Calculated properties

[HSE06] In2F3 [C2/m], +1.5% biaxial strain in the (001) plane: calculated direct gap E_g,dir = 2.971 eV, total energy per atom referenced to zero strain = 1.078 meV per atom, mean in-plane normal stress in the tension-positive convention = 0.700 GPa
[TASK] H3PO4 [Cm]: calculated direct gap E_g,dir = 8.965 eV
[TASK] In4BP3As2 [Imm2]: calculated direct gap E_g,dir = 0.683 eV
[r²SCAN0] orpiment (As2S3), -2% biaxial strain in the (010) plane: calculated direct gap E_g,dir = 3.791 eV; vs experiment: unstrained As2S3 (phase not stated): smallest direct gap 2.9 eV (single crystal, 10 K, strong direct-transition edge, optical absorption)
[r²SCAN+D4] C22H18B2 [P2_1/c]: calculated direct gap E_g,dir = 2.412 eV
[HSE06] CdZnTe2 [P-4m2], +1% uniaxial strain along [110]: calculated direct gap E_g,dir = 1.719 eV, median ħω of optical transitions = 5.249 eV, total energy per atom referenced to zero strain = 0.291 meV per atom, uniaxial stress (+ tensile, − compressive) = 0.336 GPa
[CAM-B3LYP] Sr3GeS [Pm-3m]: calculated direct gap E_g,dir = 2.059 eV
[N12-SX] LiBiO2 [P6_3/mmc]: calculated direct gap E_g,dir = 3.482 eV, median ħω of optical transitions = 6.760 eV
[DD-r²SCANH] CuCNS [P6_3mc], -3% uniaxial strain along [11-20]: calculated direct gap E_g,dir = 4.191 eV; vs experiment: CuCNS (rhombohedral beta-CuCNS, R3m): smallest direct gap 3.84 eV (film, UV-vis absorption)
[HSE06] Na4GaBr5 [C2/m]: calculated direct gap E_g,dir = 4.501 eV
[DSH] Mg2CdI6 [C2/m]: calculated direct gap E_g,dir = 4.687 eV
[HSE06] RbKNaSb [P6_3mc]: calculated direct gap E_g,dir = 0.858 eV, G_VRH = 9.03 GPa, E_Hill = 22.33 GPa, structural energy difference relative to the P-3m1 form = 3.88 meV per atom, VRH Poisson's ratio = 0.236, longitudinal wave velocity of the polycrystalline aggregate = 3.053 km/s
[r²SCANh] CaSiN2 [P4/nmm]: calculated direct gap E_g,dir = 1.951 eV, median ħω of optical transitions = 9.336 eV; vs experiment: CaSiN2 (orthorhombic, Pbca): optical gap 4.16 eV (approximate value, diffuse reflection spectrum)
[PBEsol] Cs2I3Br [C2/m]: calculated direct gap E_g,dir = 1.292 eV
[HSE06] Cd4Mg3S2Se5 [R3m], +1.2% biaxial strain in the (11-20) plane: calculated direct gap E_g,dir = 1.160 eV, total energy per atom referenced to zero strain = 2.257 meV per atom, mean in-plane normal stress in the tension-positive convention = 1.454 GPa
[HSE12] CsY2TlTe4 [P-6m2]: calculated direct gap E_g,dir = 2.788 eV
[HSE06] HfTiGe2O8 [I-4], -1.6% biaxial strain in the (001) plane: calculated direct gap E_g,dir = 4.495 eV, median ħω of optical transitions = 9.880 eV
[OFR2] LiBi4Ta3O14 [C2/c]: calculated direct gap E_g,dir = 3.369 eV; vs experiment: band gap 3.5 eV (UV-visible spectra)
[HSE06+D3] C6H10Br2N2Pt [P2_1/c], at 4 GPa: calculated direct gap E_g,dir = 3.564 eV
[r²SCAN+SOC] SrCaAuN [Cmcm] (remark: doubtful: the gap is so narrow that the bands may be crossed or inverted): calculated direct gap E_g,dir = 0.119 eV
[DD-PBE0] Cd3HgS4 [Amm2], +0.75% biaxial strain in the (010) plane: calculated direct gap E_g,dir = 1.600 eV, median ħω of optical transitions = 6.171 eV
[HSE06+D3(BJ)] C6H8Al2O4 [P-1], +1% uniaxial strain along [001]: calculated direct gap E_g,dir = 4.385 eV
[HSE06+D3(BJ)] C7H9NO2S [P1], +0.75% biaxial strain in the (100) plane: calculated direct gap E_g,dir = 5.153 eV
[r²SCAN] CsRbK2Ca4P4 [I4mm]: calculated direct gap E_g,dir = 2.179 eV